Crystal; Symmetry; Functional; Remark; Calculated band gap [eV]; measured
Ba₂O₆SrU; #225; HSE06; -; 4.23; -
CaIn₄Rh; #51; r²SCAN; -; 0.00; -
YScO3; Pnma; HSE06; -; 6.34; YScO3 (amorphous): band gap = 6.0 eV (film)
tetragonal NdO₄V; -; HSE06; 4f levels left out; 4.52; optical gap = 3.72 eV (zircon, single crystal, 298 K, UV-vis absorption)
NbRb₃Se₂Te₂; #42; r²SCAN+rVV10; -; 1.66; -
Mg5CdO6; C2/m; HSE06; -; 4.55; -
Mg₃O₄Zn; #221; DD-r²SCANH with spin-orbit coupling; -; 5.86; -
Mo₂O₆Sc; #14; r²SCAN+rVV10; -; 0.00; -
CaCl₄₀Tl₂₄Zn₇; #119; HSEsol; -; 3.89; -
La₈MgO₂₆Si₆Sr; #143; HSE06; -; 6.41; -
IInS₄Sb₂; #12; r²SCAN+rVV10; -; 1.04; -
CdIr₂Tm₃; #123; r²SCAN; 4f levels left out; 0.00; -
K4Nb2O7; C2/m; HSE06; -; 5.53; -
AgAsIn₂Se₂; #119; HSE06; -; 0.54; -
Cl₅LaSr; #15; DD-r²SCANH with spin-orbit coupling; -; 6.97; -
Ag₂GeIn₂Se₆; #9; HSE06; -; 1.48; band gap = 1.62 eV (100 K, optical absorption edge)